DFT results

ordered LiTiPtAl0.25Ga0.75 (I4mm, No. 107) by r2SCAN -> volume 15.1 A^3/atom
InGa4Al intermetallic (C2/m, No. 12) by PET-OMat-S (machine-learned potential) -> volume 20.7 A^3/atom
V2CrB6 (P6/mmm) by SevenNet-0 (machine-learned potential) -> volume 7.7 A^3/atom
Ag2BiO3 (silver bismuth oxide) (Pc, No. 7) by r2SCAN -> volume 15.2 A^3/atom; vs measured: volume 14.99 Å³/atom (diffraction)
BaPb2Zr3O9 (barium lead zirconium oxide) (C2, No. 5) by HSE06 -> volume 14.7 A^3/atom
CrTi2NbN4 (chromium titanium niobium nitride) (P2/m, No. 10) by SevenNet-0 (machine-learned potential) -> volume 9.8 A^3/atom
TaNbRu (Fmm2) by r2SCAN -> volume 16.5 A^3/atom
ordered Sr2Si0.5Ge0.5F8 (C2/m, No. 12) by r2SCAN -> volume 14.5 A^3/atom
ordered Sb2Te0.5Se2.5 (Cm, No. 8) by rev-vdW-DF2 -> volume 28.1 A^3/atom
ordered Ga0.75Al0.125In0.125Se0.5S0.5 (Cm, No. 8) by PET-MAD-S 1.6+D3(BJ) (machine-learned potential) -> volume 23.5 A^3/atom
Ba3Sc2Bi4 intermetallic (C2/m, No. 12) by r2SCAN -> volume 39.7 A^3/atom
MgIrGe (magnesium iridium germanide) (P-62m, No. 189) by SevenNet-0 (machine-learned potential) -> volume 16.2 A^3/atom
TiZrO (P3m1) by PBEsol -> volume 13.8 A^3/atom
delafossite silver aluminate (R-3m, No. 166) by MACE-MPA-0 (machine-learned potential) -> volume 11.5 A^3/atom; vs measured: AgAlO2 (P63/mmc): volume 11.09 Å³/atom (diffraction)
ordered Mg1.5Zn0.5VO4 (R-3m, No. 166) by r2SCAN -> volume 10.4 A^3/atom
Lu2TiO5 (lutetium titanium oxide) (Cmcm, No. 63) by MACE-MPA-0+D3(BJ) (machine-learned potential) -> volume 13.8 A^3/atom
Nb5Se4 (niobium selenide) (I4/m, No. 87) by r2SCAN -> volume 18.9 A^3/atom
Fe3Pd5 intermetallic (Cmmm, No. 65) by PET-OMat-S (machine-learned potential) -> volume 13.5 A^3/atom
CuAuBi2Te6 (Cm) by PBEsol -> volume 32.4 A^3/atom
BaCu4P2 (C2/m) by LDA -> volume 16.2 A^3/atom
Ca2MgRh2 intermetallic (P4/mbm, No. 127) by SevenNet-0 (machine-learned potential) -> volume 22.0 A^3/atom
ZnV2O6 (zinc metavanadate) (C2, No. 5) by PET-OMat-S (machine-learned potential) -> volume 14.6 A^3/atom; vs measured: volume 11.07 Å³/atom (diffraction)
CaVGe3 (calcium vanadium germanide) (P63/mmc, No. 194) by PET-OMAD-S (machine-learned potential) -> volume 18.1 A^3/atom
Rh8Sn (I4/mmm) by PET-OMAD-S (machine-learned potential) -> volume 14.1 A^3/atom